Calculated properties

[DFT-LDA] tetragonal MgCo2B2 (space group I4/mmm, no. 139), In atom occupying a Mg lattice site (In_Mg), 1 in 5: density of states within about 0.4 eV of the Fermi level = 0.280 states/eV per atom
[r2SCAN meta-GGA] cubic PdIn (space group Pm-3m, no. 221), vanadium atom occupying an In lattice site, 1 in 16 (remark: doubtful): substitution energy = 0.9 eV
[HSE06 hybrid DFT] Pb2Sn2SeTe3 (space group P1), Cl substituting for Se, 1 in 4 (remark: doubtful: it includes the strain energy of another functional's geometry): substitution energy = 0.2 eV
[HSE06 hybrid DFT] orthorhombic Ga2AlN3 (space group C222_1, no. 20), neutral Ga vacancy (V_Ga) (site 1 of 2), 48-atom cell: computed widest gap near the Fermi level = 1.670 eV, computed gap between filled and empty levels = 1.253 eV, net spin moment of the cell = 3 μB, largest spin moment on one atom = 0.559 μB; vs experiment: Ga2AlN3 (alloy, P63mc): band gap = 4.09 eV (film, photoluminescence peak)
[r2SCAN+SOC] Ta5W3 (space group P4/mmm), Pb substituting for Ta (site 3 of 3), 1 in 20: substitution energy = 2.1 eV
[r2SCAN+SOC] rhombohedral Hf4C3(11-20) surface (space group R-3m, no. 166), 6.5 Å film: work function = 3.2 eV
[r2SCAN meta-GGA] monoclinic In2GaAlS6 (space group C2/c, no. 15), Zn atom occupying a Ga lattice site (Zn_Ga), 1 in 4: lattice constant a = 11.56 Å, lattice constant b = 15.51 Å, lattice constant c = 5.930 Å, mean distance from the doped site to its 4 nearest neighbours = 2.335 Å, change in volume per atom = -0.731 %
[r2SCAN+rVV10] monoclinic ScGe2Sb3Te8 (space group Cm, no. 8), free-standing 2D crystal, 1 layer: cleavage energy = 0.3 J/m2
[DFT-LDA] monoclinic ReOF2 (space group C2/m, no. 12): density of states within about 0.2 eV of the Fermi level = 0.212 states/eV per atom
[r2SCAN meta-GGA] Sc2MoSi2 (space group P4/mbm), Ta substituting for Sc, 1 in 12: lattice constant a = 6.665 Å, lattice constant c = 3.812 Å, mean distance from the doped site to its 6 nearest neighbours = 2.720 Å, change in volume per atom = -1.338 %
[DFT-LDA] rhombohedral graphite (C) (space group R-3m, no. 166), Cl at a substitutional site (Cl_C), 1 in 64 (remark: doubtful: it includes the strain energy of another functional's geometry): substitution energy = 7.6 eV
[HSE06 hybrid DFT] tetragonal Ba2GeO4 (space group I4/mmm, no. 139): computed smallest direct gap = 4.623 eV
[r2SCAN meta-GGA] monoclinic Ca2Mn3FeC4 (space group C2, no. 5) (remark: doubtful: it includes the strain energy of another functional's geometry): energy of mixing from CaFe2C2 and CaMn2C2 in the Fddd structure = 2.868 meV/atom
[DFT (PBEsol)] infinite-layer CaCuO2, Mg atom occupying a Cu lattice site (Mg_Cu), 12.5% Mg: density of states within about 0.4 eV of the Fermi level = 0.163 states/eV per atom
[PBEsol+SOC] orthorhombic Ni2Pd2Cu (space group Cmcm, no. 63): density of states within about 0.4 eV of the Fermi level = 1.322 states/eV per atom, largest spin moment on one atom = 0.735 μB, largest orbital moment on one atom, in size = 0.067 μB
[DFT (PBEsol)] orthorhombic Hf2Zn3(001) surface (space group Cmcm, no. 63), 8.4 Å film: work function = 4.4 eV
[r2SCAN meta-GGA] stannite Cu2ZnGeSe4 (space group I-42m), As substituting for Se, 1 in 16: lattice constant a = 5.561 Å, lattice constant c = 11.24 Å, mean distance from the doped site to its 4 nearest neighbours = 2.369 Å, change in volume per atom = -0.157 %
[r2SCAN+rVV10] tetragonal Zr2NbPt9 (space group P4/mmm, no. 123), neutral Nb-on-Pt antisite defect (Nb_Pt) (site 4 of 4), 24-atom cell (remark: doubtful: the average over energy may be far from the value at the Fermi level itself, and can even change the other way): density of states within about 0.4 eV of the Fermi level = 0.385 states/eV per atom
[r2SCAN meta-GGA] trigonal Nb3AlC2N2 (space group P3m1, no. 156), neutral N-on-C antisite defect (N_C) (site 1 of 2), 32-atom cell: density of states within about 0.4 eV of the Fermi level = 0.394 states/eV per atom
[DFT-LDA] tetragonal CuAuSn(100) surface (space group I4/mmm, no. 139), 8.2 Å film (remark: doubtful): density of states within about 0.2 eV of the Fermi level = 0.361 states/eV per atom
[DFT (PBEsol)] monoclinic FeTi2Si2 (space group C2/m, no. 12): formation energy = -0.8 eV/atom
[HSE06 hybrid DFT] wurtz-stannite Cu2CdSiSe4, As atom occupying a Cu lattice site (As_Cu), 1 in 8: lattice constant a = 8.038 Å, lattice constant b = 7.005 Å, lattice constant c = 6.651 Å, change in volume per atom = 2.741 %
[HSE06 hybrid DFT] BaRhTeO6, (11-20) film, about 8 Å thick (on the ordered crystal's own axes): computed band gap = 0.0 eV
[PBE0-1/3] stannite Cu2ZnSiTe4 (space group I-42m), Cr substituting for Zn, 1 in 4 (remark: doubtful: the run may have ended in a false, metastable or unconverged electronic or spin state): computed widest gap near the Fermi level = 0.883 eV, computed gap between filled and empty levels = 0.000 eV; vs experiment: undoped Cu2ZnSiTe4 (stannite, I-42m): band gap = 1.47 eV (300 K, direct)